Simulation summary

Sc<sub>3</sub>Mn<sub>2</sub>PdGe<sub>3</sub>(010) (Amm2), 16.9-Å-thick slab by DFT-r2SCAN (remark: not the ground state) -> magnetic moment 0.89 μB/atom
Ir<sub>3</sub>Co<sub>4</sub>Pt (P4mm) by DFT-PBEsol -> magnetic moment 0.74 μB/atom
hexagonal FeGe (P6/mmm) by DFT-r2SCAN -> magnetic moment 1.01 μB/atom [expt.: FeGe (cubic B20, P213): saturation moment per atom = 0.5 μB]
Fe<sub>5</sub>Ge(11-20) (P-3m1), 6.0-Å-thick slab by DFT-HSE06 -> magnetic moment 2.37 μB/atom
Cs2NiBr5 (I4mm), (100) surface, 7.5 Å film by DFT-PBEsol -> magnetic moment 0.12 μB/atom
VSe2 (P-6m2) by optB88-vdW -> magnetic moment 0.28 μB/atom
FeCo5Ga4 (P4/mmm), (110) surface, 4.0 Å film by DFT-HSE06 -> magnetic moment 1.11 μB/atom
TiCu2 (P63/mmc), (10-10) surface, 4.2 Å film by DFT-PBEsol -> magnetic moment 0.27 μB/atom
CoGe(100) (Pnma), 8.0-Å-thick slab by DFT-r2SCAN (remark: doubtful: the cells may be in different spin or electronic states, so their differences needn't come from the stated change) -> magnetic moment 0.61 μB/atom
Sc<sub>5</sub>CoAg<sub>4</sub>(110) (P4/mmm), 9.2-Å-thick slab by DFT-r2SCAN -> magnetic moment 0.03 μB/atom
Fe<sub>4</sub>Pt<sub>3</sub>Pd<sub>2</sub> (C2/m) by HSE12s -> magnetic moment 1.69 μB/atom
FeTeO<sub>3</sub>F(001) (P2<sub>1</sub>/c), 18.5-Å-thick slab by HSE12s (remark: not the ground state) -> magnetic moment 0.83 μB/atom